At the PBE+D3 level, beta-Sn3N4 [#176] shows a bulk elastic modulus of 103 GPa. In the lab, Sn3N4 (γ, spinel, Fd-3m) shows a bulk modulus of 149 GPa (equation of state).
According to DFT (PBEsol), AuMnP [P-62m] has an E_f of 0.1 eV per atom.
According to r2SCAN meta-GGA, B19 WIr (remark: doubtful: the k-mesh, or the interpolation on it, may be too coarse) has an electronic density of states near the Fermi level (within about 0.2 eV) of 0.584 states/eV per atom and a Fermi-surface average of vF of 5.699 10⁵ m/s.
At the DFT (PBEsol) level, Zr3Si3N8 [#166] shows a calculated energy band gap of 1.0 eV.
At the MACE-MPA-0 (machine-learned potential) level, AuIn2Sn2 [#41] (ε_biax = +4.5% in the (001) plane) shows a cell volume per atom of 27 Å^3/atom.
According to DFT (PBE), TaMoO4 [Cmmm] has an electronic density of states near the Fermi level (within about 0.2 eV) of 0.550 states/eV per atom.
At the DFT (PBE) level, CdGePSb [#160] shows an electronic density of states near the Fermi level (within about 0.2 eV) of 0.528 states/eV per atom and a Fermi-surface average of vF of 3.913 10⁵ m/s.
At the PBE+D3(BJ) level, Sb2AlP2As [#8] (remark: doubtful: the gap is so narrow that the bands may be inverted) shows a conduction-band effective mass of 0.36 m0.
At the rVV10 level, GeZnO2 [#11] shows an E_f of -1.3 eV per atom.
At the PBE+D3(BJ) level, 1T-HfSe2 [#164] (ε_biax = -0.8% in the (0001) plane) shows a calculated minimum direct band gap of 1.269 eV. As measured, unstrained HfSe2 (1T, P-3m1) has a smallest direct gap of 2.02 eV (reflectivity).
According to r2SCAN meta-GGA, HfNb2CN2 [#156] has an E_f of -1.3 eV per atom.
At the r2SCAN meta-GGA level, MgBi [#187] (ε_biax = -1% in the (0001) plane) (remark: doubtful: it relaxed to a cell whose proportions differ from the given one's by over 8%; without LO-TO splitting) shows a highest optical phonon frequency at Γ of 193 1/cm.